Calculated properties

Crystal & Space group & Case & lab value & Functional & Remark & Result \\
\hline
tetragonal CuInS2 & I-42d, tetragonal & on the lattice of CuGaS2 & unstrained CuInS2 (chalcopyrite, I-42d): band gap = 1.5 eV (298 K) & DFT-PBEsol & - & theoretical minimum direct energy gap 0.374 eV \\
alpha-Al & - & at 12 GPa & - & revTPSS & - & density of states within about 0.2 eV of the Fermi energy 0.351 states/eV per atom; Fermi velocity averaged over the Fermi surface 14.64 10⁵ m/s \\
orthorhombic ordered Ga0.4Al0.6P0.8As0.2 & Imm2, orthorhombic & - & - & DFT-r2SCAN & - & unit cell dimension a 3.893 Å; unit-cell edge length b 3.893 Å; cell parameter along the c axis 27.52 Å; crystallographic density Dx 3.339 g/cm³; nearest-neighbor distance averaged over all atoms 2.377 Å \\
VO2 & - & sheet & - & DFT-PBE & without LO-TO splitting & highest optical phonon frequency at Γ 719 1/cm \\
tetragonal Fe9CoPd2 & P4/mmm, tetragonal & +0.75% biaxial strain in the (001) plane & - & DFT-PBEsol & - & unit cell dimension a 4.025 Å; cell parameter along the c axis 8.868 Å; crystallographic density Dx 8.948 g/cm³; nearest-neighbor distance averaged over all atoms 2.476 Å; shortest center-to-vertex distance in the Pd coordination polyhedron 2.518 Å; maximum first-shell bond length around palladium 3.110 Å \\
tetragonal NbAs & I41md, tetragonal & - & Debye temperature = 450 K (Weyl semimetal phase, single crystal, calorimetric, thermal relaxation calorimetry) & DFT-PBEsol & - & second-order elastic constant C44 81.10 GPa; ν_VRH 0.279; aggregate compressional wave velocity VP 6.077 km/s; transverse sound velocity vt of the polycrystalline aggregate 3.362 km/s; Debye temperature from elastic constants 432.3 K \\
tetragonal W2Al & P42/mnm, tetragonal & - & - & EAM (force field) & - & V/N 16 Å^3/atom \\
MoSeTe & - & sheet & - & DFT-HSE06 & doubtful & ionization potential (IP) 5.9 eV \\
orthorhombic ordered Ge0.25Si0.75C & Pmm2, orthorhombic & at 1 GPa & - & GFN1-xTB (tight binding) & - & density of states within about 0.2 eV of the Fermi energy 0.223 states/eV per atom \\
rhombohedral Lu4IrAuAg2 & R-3m, rhombohedral & - & - & revPBE & - & density of states within about 0.2 eV of the Fermi energy 0.601 states/eV per atom \\
monoclinic Co7Cu & C2/m, monoclinic & -0.5% uniaxial strain along [001] & - & DFT-PBEsol & - & maximum first-shell bond length around copper 2.488 Å; average Poisson strain 0.202 % \\
WTe2 & - & sheet, +1.5% biaxial strain in its plane & - & DFT-r2SCAN & - & density of states within about 0.2 eV of the Fermi energy 0.106 states/eV per atom; E(ε) − E(0) 6.805 meV per atom; mean normal membrane stress (tension positive) 1.960 N/m \\